DFT results

monoclinic LaPdScSe3 (#11), holes by r2SCAN+SOC (remark: The undoped crystal's own electrons and holes change the coefficient by 10 μV/K or more up to 10²⁰ per cm³ at 300 K, up to 10²⁰ at 600 K and up to 10²⁰ at 900 K, and the second set's often at heavier doping and lower temperature too. Those values, of which some even have their sign reversed, hang on the overlap, and on giving electrons and holes the same relaxation time. r2SCAN can close a real gap. HSE06 gives these bands a gap of 0.21 eV) → highest power factor over relaxation time (300 K) 3.1 ×10¹⁰ W/(m K² s), highest power factor over relaxation time (600 K) 4.5 ×10¹⁰ W/(m K² s), highest power factor over relaxation time (900 K) 4.7 ×10¹⁰ W/(m K² s)
TbZnSn (P63/mmc) by DFT-r2SCAN → resistivity at 300 K 30.0 μΩ cm
orthorhombic Sc5As4Se (#71) by DFT-r2SCAN → plasma energy 3.3 eV, root mean square Fermi speed 0.65 ×10⁶ m/s, coupling weighted logarithmic mean phonon energy 24 meV, coupling weighted root mean square phonon energy 26 meV, lambda times mean square phonon energy 100 meV², phonon energy below which half of lambda lies 28 meV
rhombohedral Rb3K3SrI8 (#166) by r2SCAN+rVV10 → rms displacement at 298 K (I, c) 0.187 Å, rms displacement at 298 K (I, perpendicular to c) 0.190 Å
monoclinic Na2Sb2(C2O4)F6 (#15), holes by r2SCAN+SOC → Seebeck coefficient at 600 K (doping 1e+18 per cm³) 743 μV/K, Seebeck coefficient at 600 K (doping 1e+19 per cm³) 545 μV/K, Seebeck coefficient at 600 K (doping 1e+20 per cm³) 348 μV/K, Seebeck coefficient at 600 K (doping 1e+21 per cm³) 161 μV/K
NaBeAs (P63/mmc) by DFT-r2SCAN → volume 18.7 Å³/atom [experimental value: volume = 18.85 Å³/atom (diffraction)]
orthorhombic YCrTiO5 (#55), at 600 K by r2SCAN+U → lattice thermal conductivity within one 100 nm grain (a) 2.0 W/(m K), lattice thermal conductivity within one 100 nm grain (b) 3.3 W/(m K), lattice thermal conductivity within one 100 nm grain (c) 2.6 W/(m K)
monoclinic Ba2VO3(PO4) (#8) by DFT-r2SCAN (remark: has imaginary modes; without LO-TO splitting) → highest zone-center phonon 1066 cm-1